Na3TeF in Pm-3m, +1.5% biaxial strain in the (001) plane, other dimensions held | LMBJ | electron effective mass m* 0.37 mₑ
B5Al3PSb7 in Pmm2 | DFT-r2SCAN | D_calc 4.989 g/cm3 | average nearest-neighbor distance 2.309 Å | a-axis length 3.871 Å | cell parameter along the b axis 7.810 Å | cell length c 11.21 Å | ⟨dNN⟩ (B site, 4-fold coordination) 2.314 Å
KRbH2I4 in I422, +1.5% [100] uniaxial strain | SevenNet-l3i5+D3(BJ) (machine-learned potential) | energy difference ΔE with respect to the unstrained lattice 0.304 meV/atom | σ (uniaxial, tension positive) 0.186 GPa
Pd6Cu in R-3 | AM05 | mean density of states in a window of roughly ±0.2 eV centred on EF 1.803 states/eV per atom
RuCoNi2Si8 in R-3m, at 9 GPa | vdW-DF3-opt2 | mean density of states in a window of roughly ±0.4 eV centred on EF 0.250 states/eV per atom
ZrTaAg8 in C2/m | DFT-PBEsol | Debye characteristic temperature from elastic data 251.4 K
manganese(II) telluride in P6_3/mmc | DFT (LDA) (remark: not the ground state; doubtful: it relaxed to a cell whose proportions differ from the given one's by over 8%) | calculated electronic band gap 0.00 eV [lab value: band gap 1.3 eV (roughly, an indirect gap, at liquid-helium temperature, on a bulk sample)]
NiPt2Ti2ZrGe3 in P1, ordered P1 structure with 56% unlike-atom pairs | DFT-r2SCAN | orientationally averaged effective hole mass (harmonic average) 0.659 mₑ | configurational energy (Cm ordering taken as zero) -2.876 meV/atom
Co in Im-3m | rSCAN | net spin moment 1.91 Bohr magnetons per atom [lab value: saturation moment per atom 1.41 μB (bcc)]
Hf5C4O in R-3m | DFT-r2SCAN | C33 430.6 GPa | C44 153.3 GPa | polycrystalline Poisson's ratio ν (Hill average) 0.211 | longitudinal sound velocity vl (polycrystalline) 5.960 km s⁻¹ | aggregate shear-wave velocity VS 3.605 km s⁻¹ | Debye characteristic temperature from elastic data 512.4 K
LiYbAg2Sb2 in P-3m1, +1.5% biaxial strain in the (0001) plane | r2SCAN+SOC (remark: doubtful: the average over energy may be far from the value at the Fermi level itself, and can even change the other way) | mean density of states in a window of roughly ±0.2 eV centred on EF 1.775 states/eV per atom
C2H3AuClN in P21/m, at 2 GPa | HSE06+D3(BJ) (remark: without LO-TO splitting) | highest-frequency Γ mode without LO–TO splitting 3161 cm⁻¹
YTaN2O in Ima2 | DFT-r2SCAN (remark: doubtful: it includes the strain energy of another functional's geometry) | formation energy per atom -2.17 eV/atom
PdIrLa in Imma, +1.5% biaxial strain parallel to (001) | rMS-RPBEl | calculated electronic band gap 0.00 eV
rock-salt CoO in Fm-3m | DFT (LDA) (remark: not the ground state) | net spin moment 1.27 Bohr magnetons per atom
C2I4O2Pt2 in C2/c, under 6 GPa pressure | r2SCAN0 | calculated electronic band gap 3.01 eV
ZnAu3Y4 in P4/mmm | r2SCAN+SOC | formation energy per atom -0.83 eV/atom
Hf2S3Se, 2D sheet | HSEsol | VBM depth below vacuum 6.64 eV
D019 InTi3, -1% [1-100] uniaxial strain | DFT-r2SCAN | volume per atom 17.9 Å³ per atom
C12H8AgN5O3 in C2, under 1 GPa pressure | rVV10 | electron effective mass m* 2.26 mₑ
Ni3Cd in I4/mmm | PET-OMat-S (machine-learned potential) | C44 68.92 GPa | polycrystalline Poisson's ratio ν (Hill average) 0.357 | longitudinal sound velocity vl (polycrystalline) 4.845 km s⁻¹ | aggregate shear-wave velocity VS 2.282 km s⁻¹ | Debye characteristic temperature from elastic data 326.1 K
YB6 in Pm-3m, +3% uniaxial strain along [111] | DFT-r2SCAN | mean density of states in a window of roughly ±0.2 eV centred on EF 0.115 states/eV per atom | energy difference ΔE with respect to the unstrained lattice 2.749 meV/atom | σ (uniaxial, tension positive) 2.844 GPa
AgNCO in R3m | DFT-HSE06 | calculated electronic band gap 3.40 eV
ReLi2Br6 in P-31m | r2SCAN+rVV10 (remark: not the ground state) | bulk modulus B 16 GPa
Ga2SbNAs2 in P3m1 | r2SCAN+D4 | mean density of states in a window of roughly ±0.4 eV centred on EF 0.270 states/eV per atom
IrCo7Ti8 in I4/mmm, under 12 GPa pressure | DFT-r2SCAN | volumetric strain -5.990 %
CoRhRu in Pmm2 | DFT-PBEsol | optical reflectance for 589 nm light 77.35 % | n(589 nm) 2.967 | Im(ñ) at 589 nm 6.055 | n(193 nm) 0.863 | Im(ñ) at 193 nm 2.150
Ca2Zn2S3Se in P3m1 | GLLB-SC | electron effective mass m* 0.22 mₑ
mitrofanovite Pt3Te4 | DFT (LDA) (remark: doubtful: it includes the strain energy of another functional's geometry) | formation energy per atom -0.39 eV/atom
Zn3MgSe4 in Cm, ordered Cm structure with 46% unlike-atom pairs | PET-OMAD-S (machine-learned potential) | total energy with respect to the Cm configuration with 42% unlike-atom pairs -1.491 meV/atom
Au5In2Sn2 in P-3m1, at 0.5 GPa | BEEF-vdW | calculated electronic band gap 0.00 eV
Ti7Ir in Fm-3m | DFT-PBEsol (remark: doubtful: the average over energy may be far from the value at the Fermi level itself, and can even change the other way) | mean density of states in a window of roughly ±0.2 eV centred on EF 1.760 states/eV per atom